DFT results

Ge₂ZrTiO₆ (Pmm2)
functional: DFT (r2SCAN)
calculated VBM–CBM gap: 1.8 eV

YInO₃ (P3m1)
functional: MACE-MPA-0 (machine-learned potential)
remark: without LO-TO splitting
highest phonon wavenumber at q = 0 (without LO–TO splitting): 478 cm⁻¹
experimental value: YInO3 (P63cm): highest zone-centre phonon 611 cm⁻¹ (powder, 295 K, Raman)

BiCsF₄ (R-3m)
functional: rev-vdW-DF2
remark: doubtful
m_e*: 1.28 m₀

In₂SeS (P-6m2), +3% isotropic strain within the (0001) plane
functional: PET-MAD-S 1.6+D3(BJ) (machine-learned potential)
volume: 29 Å³ per atom

Al₂GaSb₃ (Imm2), uniaxially strained by -2% along [010]
functional: DFT-PBE
a-axis length: 4.412 Å
cell parameter along the b axis: 12.95 Å
cell parameter along the c axis: 6.272 Å
volumetric mass density: 4.533 g cm⁻³
avg. NN distance r_NN: 2.678 Å
minimum first-shell coordination distance d_min of Ga: 2.675 Å

Ba₂SbVO₆ (P4/mmm), ↑↓↑↓ spin stacking of (110) planes
functional: DFT-PBE
remark: doubtful: the average over energy may be far from the value at the Fermi level itself, and can even change the other way
average DOS within approximately ±0.4 eV of the Fermi level: 0.334 states/eV per atom

MnZn₆O₈ (Fm-3m)
functional: DFT-PBE
m_e*: 0.24 m₀

PbTlI₃ (Pm-3m)
functional: GW (G0W0 from PBE)
calculated E_g^dir: 1.723 eV
experimental value: PbTlI3 (Cmcm): optical gap 2.17 eV (at an unstated temperature, by optical absorption, on a single crystal)

MnLi₂Cl₄ (Fmmm)
functional: DFT-PBEsol
remark: doubtful
m_e*: 7.23 m₀

tetragonal WO₃ (P4/ncc)
functional: vdW-DF-C09
lowest zone-centre optic mode frequency (negative when imaginary): -63.11 cm⁻¹

In2YAl3N6 (Cm), -1% biaxial strain in the (001) plane
functional: DFT-PBEsol
largest Y–ligand distance in the first coordination shell: 2.217 Å
out-of-plane strain ε_⊥ for the (001) orientation: 0.929 %

Cu₂PtCo (Pmmm)
functional: MS2
calculated VBM–CBM gap: 0.0 eV